Computed values

crystal, space group, case, functional, remark, result, measured
K5NaSe3, "P-62m, #189", -, r2SCAN meta-GGA, -, volume per atom 36.4 Å3/atom, -
SnSSe, "P2/m, #10", +1% strain applied along the [001] axis, PBE+D3(BJ), doubtful, ε(0) 18.6, -
WMoO6, Fm-3m, -1.2% biaxial strain in the (001) plane, GGA-PBEsol, doubtful: the gap is so narrow that the bands may be inverted, electron band mass 0.21 m₀, -
In2GeSiO7, "Cm, #8", under +6.75% shear between [001] and [010], GGA-PBEsol, doubtful, mh* (harmonic average over directions) 2.592 m₀, -
WC-type hafnium mononitride, -, -, GGA-PBEsol, doubtful, mean carrier speed at the Fermi energy 3.497 10⁵ m/s, -
SRO, "I4/mcm, #140", -, GGA-PBEsol, -, DOS within ~0.2 eV of EF 0.506 states/eV per atom; near-EF spin polarization -22.86 %; highest spin moment of any atom 0.935 μB, "SrRuO3 (Pnma): ordered moment 1.4 μB (for Ru, neutron powder diffraction)"
ScMn2Sb2, "P-3m1, #164", ε_biax = +1.2% in the (0001) plane, GGA-PBEsol, -, net spin moment 0.00 μ_B/atom, -
Ga2AlAs3, P3m1, on the lattice of Ga2AlP3, r2SCAN+rVV10, -, calculated lowest direct bandgap 2.062 eV, -
nonacobalt octasulfide, "Fm-3m, #225", -, r2SCAN meta-GGA, -, a 9.716 angstrom; mass per unit volume 5.699 g/cm3; mean nearest-neighbour distance 2.128 angstrom; shortest S nearest-neighbour distance 2.080 angstrom; distance from sulfur to the furthest atom in its first coordination sphere 2.320 angstrom, "a = 9.923 Å (pentlandite), density 5.34 g/cm³ (pentlandite, X-ray cell)"
HfTaPd2Si4, "Pm, #6", ε_biax = +1% in the (100) plane, TPSS, -, DOS within ~0.2 eV of EF 0.306 states/eV per atom, -
Pt3Te2, -, "freestanding sheet, +1% in-plane biaxial strain", revPBE, doubtful, DOS within ~0.2 eV of EF 0.350 states/eV per atom, -
TiSiO4, F-43m, -, SevenNet-0+D3(BJ) (machine-learned potential), -, volume per atom 20.7 Å3/atom, -
alpha-PbO, P4/nmm, -, r2SCAN+rVV10, -, electron band mass 0.32 m₀, -
CsHgBr3, "I4/mcm, #140", pressure: 0.5 GPa, DFT-LDA, doubtful: it includes the strain energy of another functional's geometry, enthalpy difference with respect to the Pm-3m structure -0.35 meV/atom, -
Ru3Co2NiAl6, Cmmm, on the lattice of Ru3NiPt2Al6, TPSS, -, DOS within ~0.4 eV of EF 0.617 states/eV per atom, -
TiV2NbO8, "C2/m, #12", ε_biax = +1.6% in the (010) plane, GGA-PBEsol, -, net spin moment 0.25 μ_B/atom, -
CoNi4Si10, "R-3m, #166", +0.75% strain applied along the [0001] axis, GGA-PBE, -, calculated bandgap energy 0.00 eV, -
Li2VNbO6, "R3, #146", -, GGA-PBE, -, calculated lowest direct bandgap 2.704 eV, -
t-hafnia, -, -, PBE0@PBE, -, calculated bandgap energy 7.23 eV, HfO2 (phase not stated): band gap 5.78 eV
alpha-germanium monoselenide, "Pnma, #62", -0.75% strain applied along the [001] axis, rSCAN, doubtful, mh* (harmonic average over directions) 1.205 m₀, -
magnesium germanium nitride, "P3m1, #156", -, PBE+D3(BJ), doubtful, mh* (harmonic average over directions) 0.454 m₀, -
natisite-type Li2TiGeO5, -, pressure: 5 GPa, GGA-PBEsol, -, mh* (harmonic average over directions) 1.450 m₀, -
Ni2Zn3Ge, "Fd-3m, #227", -, GGA-PBE, -, formation energy from the elements -0.23 eV/atom, -
InGa2BN4, "Cm, #8", -, PBE+D3(BJ), -, mh* (harmonic average over directions) 0.417 m₀, -